Computed values

At the PET-OMAD-S+D3(BJ) (machine-learned potential) level, In3GaTeSe3 [Pm] (Pm order with 28% unlike pairs) shows an average volume per atom of 27.6 Å³ per atom.
According to DFT (r2SCAN), Y3Pd2Cd4 [C2/m] has an average volume per atom of 22.9 Å³ per atom.
In experiments on unstrained Ir (Fm-3m), the volume is 14.15 Å³/atom (diffraction). According to MS2, Ir (-1.5% biaxial strain in the (110) plane) has an average volume per atom of 13.7 Å³ per atom.
At the DFT (r2SCAN) level, ScZr2Au3Al3 [Amm2] (+2% biaxial strain in the (001) plane) shows an average volume per atom of 18.9 Å³ per atom.
At the BEEF-vdW level, Cu2In3Bi [Fmm2] shows an average volume per atom of 22.5 Å³ per atom.
At the DFT (r2SCAN) level, BiP [C2/m] (at 0.5 GPa) shows an average volume per atom of 29.4 Å³ per atom.
According to DFT (r2SCAN), K2AuCuSe2 [C2/m] has an average volume per atom of 31.2 Å³ per atom.
According to DFT (PBEsol), SrLaCuS3 [Cmcm] has an average volume per atom of 22.9 Å³ per atom.
According to DFT (r2SCAN), MoRh6Ga [P4/mmm] (+2.4% uniaxial strain along [100]) has an average volume per atom of 14.0 Å³ per atom.
According to DFT (PBEsol), NiCo2Sn2 [Pmma] has an average volume per atom of 14.6 Å³ per atom.
According to PET-MAD-S 1.6 (machine-learned potential), BaSr3O8 [Pmm2] (remark: doubtful: it relaxed to a cell whose proportions differ from the given one's by over 8%) has an average volume per atom of 18.0 Å³ per atom.
According to BLYP, Na2SrO2 [P-3m1] has an average volume per atom of 16.1 Å³ per atom.
According to PET-OMat-S (machine-learned potential), Ta4Rh5P5 [I-4] (at 4 GPa) has an average volume per atom of 17.3 Å³ per atom.
According to DFT (PBEsol), YInMn2O7 [Imma] has an average volume per atom of 10.6 Å³ per atom.
In experiments on HgS (F-43m), the volume is 25.05 Å³/atom (diffraction). At the MS1 level, beta-HgS [F-43m] shows an average volume per atom of 26.2 Å³ per atom.
According to SevenNet-l3i5 (machine-learned potential), Ni7Ge [Fm-3m] has an average volume per atom of 11.1 Å³ per atom.